cubic perovskite strontium ferrate(IV) in No. 221, uniaxial strain ∥ [001]: +4.5%
functional: r2SCAN+rVV10
net spin moment: 0.79 μB per atom
expt.: unstrained SrFeO3 (Pm-3m): saturation moment per atom = 0.7 μB (in a saturating field, 4 K, pulsed-field magnetization along [111])

MoRuIrO₆ in No. 156, under biaxial strain of +0.5% in the (0001) plane
functional: DFT (PBEsol)
net spin moment: 0.21 μB per atom

pyrochlore Lu₂V₂O₇ in No. 227, at 3 gigapascals
functional: DFT (r2SCAN)
net spin moment: 0.18 μB per atom
expt.: Lu2V2O7 (pyrochlore, Fd-3m) at ambient pressure: saturation moment per atom = 0.169 μB (4.2 K)

MnRh₂Al in No. 225
functional: DFT (LDA)
net spin moment: 1.01 μB per atom

Nb3Fe3Ni3In2Ga in Imm2
functional: DFT (PBEsol)
net spin moment: 0.41 μB per atom

platinum manganese (MnPt) in No. 51
functional: optB88-vdW
net spin moment: 0.00 μB per atom

Sr₂MnO₂Cl₂ in No. 139
functional: rVV10
net spin moment: 0.60 μB per atom

CsCoS2 in Immm
functional: BEEF-vdW
net spin moment: 0.64 μB per atom

MnCo₃ in No. 166, constrained to the RuCo₃ lattice
functional: DFT (PBEsol)
remark: doubtful
net spin moment: 0.83 μB per atom
expt.: unstrained Co0.75Mn0.25 (alloy, Fm-3m): saturation moment per atom = 0.5 μB (magnetisation)

L21 Co₂MnGa, under biaxial strain of -1% in the (111) plane
functional: vdW-DF-cx
net spin moment: 1.02 μB per atom
expt.: unstrained Co2MnGa (L21 full Heusler (Cu2MnAl type), Fm-3m): saturation moment per atom = 1.012 μB (magnetometry)

NbAgCo₃Ni in No. 160, under biaxial strain of -0.75% in the (0001) plane
functional: DFT (r2SCAN)
net spin moment: 0.69 μB per atom

Gd₂In in No. 194
functional: hybrid DFT (HSE06)
net spin moment: 5.07 μB per atom

MnIn in No. 221
functional: HISS
remark: not the ground state
net spin moment: 2.26 μB per atom

Sr₂IrNiO₆ in No. 87
functional: hybrid DFT (HSE06)
net spin moment: 0.50 μB per atom

Cu3Au-type MnNi₃, uniaxial strain ∥ [110]: +1%
functional: hybrid DFT (HSE06)
net spin moment: 1.46 μB per atom
expt.: unstrained MnNi3 (Cu3Au type (L1_2), Pm-3m): saturation moment per atom = 1.02 μB

TiAu2 in I4/mmm, +2.4% biaxial strain in the (100) plane
functional: mBEEF
net spin moment: 0.20 μB per atom

Eu₂BiSb₂ in No. 71
functional: hybrid DFT (HSE06)
net spin moment: 2.80 μB per atom

GeV2C2Sn in P3m1
functional: DFT (r2SCAN)
net spin moment: 0.62 μB per atom

HfCo₂Ag in No. 123
functional: DFT (r2SCAN)
net spin moment: 0.22 μB per atom

NbMnRuIr in No. 216, under biaxial strain of +1% in the (111) plane
functional: hybrid DFT (HSE06)
net spin moment: 1.24 μB per atom

CuBrCl in No. 11
functional: HSE06+D3(BJ)
remark: doubtful
net spin moment: 0.33 μB per atom

Co₄Ga₃Ge in No. 123
functional: DFT (LDA)
net spin moment: 0.14 μB per atom

CrFeCoSi in No. 216
functional: MGGAC
net spin moment: 0.75 μB per atom
expt.: CrFeCoSi (alloy, Fm-3m): saturation moment per atom = 0.705 μB (saturation magnetization)

Pt₇Ni₂ in No. 162, at 7.5 gigapascals
functional: DFT (LDA)
net spin moment: 0.33 μB per atom

Hf₂MnRu in No. 225, constrained to the Ta₂MnRu lattice
functional: revTPSS
net spin moment: 0.06 μB per atom

V2HfWS8 in Pmm2
functional: rVV10
net spin moment: 0.12 μB per atom

Ba3CoN2O in P4/mmm
functional: DFT (LDA)
net spin moment: 0.18 μB per atom

VAu in No. 129, constrained to the TiAu lattice
functional: r2SCAN+SOC
net spin moment: 0.51 μB per atom

FePdPt₂ in No. 123, uniaxial strain ∥ [110]: -0.75%
functional: DFT (r2SCAN)
net spin moment: 1.16 μB per atom

CaMnF₆ in No. 148, +1.5% biaxial strain in (0001), no Poisson relaxation
functional: HISS
net spin moment: 0.38 μB per atom

MnFeInGa in No. 47, under biaxial strain of -1% in the (010) plane
functional: LAK
net spin moment: 1.51 μB per atom

Co₃Al in No. 139
functional: SOGGA
net spin moment: 0.99 μB per atom